First-principles data

Crystal	Space group	System	Method	Remark	Result	lab value
SnSiWO₆	R3	under uniaxial strain of +1% in the [0001] direction	PBE	-	lattice parameter a 5.468 angstrom; length of lattice vector c 13.98 angstrom; theoretical density 5.870 g/cm3; average distance from each atom to its closest neighbor 1.859 angstrom; distance from oxygen to the closest atom in its first coordination shell 1.804 angstrom; d_max from O to its first coordination shell 1.871 angstrom	-
strontium hafnium zirconium oxide Sr₂HfZrO₆	I4/m	(001) in-plane biaxial strain of +1.6%	PBEsol	-	conduction-band effective mass 0.63 m_e	-
cobalt palladium silicide Co₃PdSi₄	R3	under uniaxial strain of +1% in the [0001] direction	PBE	-	volume per atom 11.8 Å3/atom	-
GeSc₂Te₄	I4̄m2	-	PBEsol	-	volume per atom 27.8 Å3/atom	-
intermetallic MgW	Cmmm	(001) in-plane biaxial strain of -1.5%	SCAN	-	theoretical bandgap energy 0.00 eV	-
Na₄MgTe₂Cl₂	I4/mmm	under uniaxial strain of -0.75% in the [110] direction	PBE	-	minimum optical phonon frequency ω_min at the Γ point (imaginary modes negative) -27.04 1/cm; mean clamped-ion dielectric constant 4.579	-
vacancy-ordered double perovskite Cs2SnCl6	Fm-3m	-	PBEsol	-	conduction-band effective mass 0.54 m_e	-
GeSiO₄	Cmmm	-	PBE	without LO-TO splitting	ω_max(Γ) 846 1/cm	-
KLaZr2O6	Fm-3m	-	LDA+U	doubtful	hole effective mass (harmonic mean over directions) 1.319 m_e	-
Zn2SSe	P63mc	+3% biaxial strain in the (0001) plane, other dimensions held	PBE	-	minimum optical phonon frequency ω_min at the Γ point (imaginary modes negative) 44.72 1/cm	-
barium platinum gold arsenide Ba₂PtAuAs₂	P6̄m2	(112̄0) in-plane biaxial strain of -0.75%	PBE	-	mean density of states in a window of roughly ±0.2 eV centred on EF 0.362 states/eV per atom; strain energy per atom 0.922 meV per atom; mean in-plane stress (negative in compression) -0.724 GPa	-
iron cobalt nickel silicide FeCoNi₂Si₈	P4mm	-	PET-OMat-S (machine-learned potential)	-	modulus of rigidity (Hill average) 50.10 GPa; VRH Young's modulus 134.7 GPa; C11 218.9 GPa; C12 94.47 GPa; C13 121.6 GPa; C33 188.6 GPa	-
fct CoPt	-	-	PBE	-	mean density of states in a window of roughly ±0.2 eV centred on EF 1.069 states/eV per atom; Fermi-surface average of vF 3.932 10⁵ m/s; degree of spin polarisation around EF -62.41 %; largest local magnetic moment (spin contribution) 1.846 μ_B	ordered moment = 1.7 μB (for Co, on a powder)
β-trisilicon tetranitride	-	under uniaxial strain of +0.75% in the [0001] direction	PBE	-	average lateral strain -0.134 %	-
cubic perovskite potassium metaniobate	-	-	WC	-	volume per atom 12.6 Å3/atom	KNbO3 (P4mm): volume = 12.98 Å³/atom (diffraction)
sodium magnesium vanadium fluoride Na₂MgVF₇	Imma	-	PBE+U	-	enthalpy of formation -3.36 eV per atom	-
normal spinel magnesium aluminium oxide	-	-	MACE-MPA-0 (machine-learned potential)	without LO-TO splitting	ω_max(Γ) 729 1/cm	highest zone-centre phonon = 768 cm⁻¹ (cubic spinel, single crystal, confocal Raman)
lanthanum scandium oxide	P3m1	12 GPa	PBEsol	without LO-TO splitting	ω_max(Γ) 608 1/cm	-
hafnium zirconium titanium oxide Hf₂ZrTiO₈	I4̄2m	-	PBE	-	lattice parameter a 5.045 angstrom; length of lattice vector c 10.51 angstrom; theoretical density 7.745 g/cm3; average distance from each atom to its closest neighbor 1.983 angstrom; distance from hafnium to the closest atom in its first coordination shell 2.047 angstrom; d_max from Hf to its first coordination shell 2.047 angstrom	-
magnesium zinc oxide MgZnO₂	R3m	(0001) in-plane biaxial strain of -0.8%	PBEsol	-	lattice parameter a 3.208 angstrom; length of lattice vector c 15.80 angstrom; theoretical density 4.303 g/cm3; average distance from each atom to its closest neighbor 1.963 angstrom; distance from oxygen to the closest atom in its first coordination shell 1.957 angstrom; d_max from O to its first coordination shell 1.979 angstrom	-
CsK3Cl4	R-3m	-	PBE+D3(BJ)	-	hole effective mass (harmonic mean over directions) 1.845 m_e	-
MoN	P63/mmc	-	PBE	-	volume per atom 10.1 Å3/atom	MoN (P63mc): volume = 10.01 Å³/atom (diffraction)
CsCl-type HgMn	Pm-3m	+0.5% uniaxial strain along [001]	PBEsol	-	theoretical density 12.55 g/cm3; average distance from each atom to its closest neighbor 2.800 angstrom; distance from manganese to the closest atom in its first coordination shell 2.800 angstrom; d_max from Mn to its first coordination shell 2.800 angstrom; average lateral strain -0.252 %	-
lead silicide PbSi₃	P4̄m2	-	PBEsol	-	volume per atom 24.1 Å3/atom	-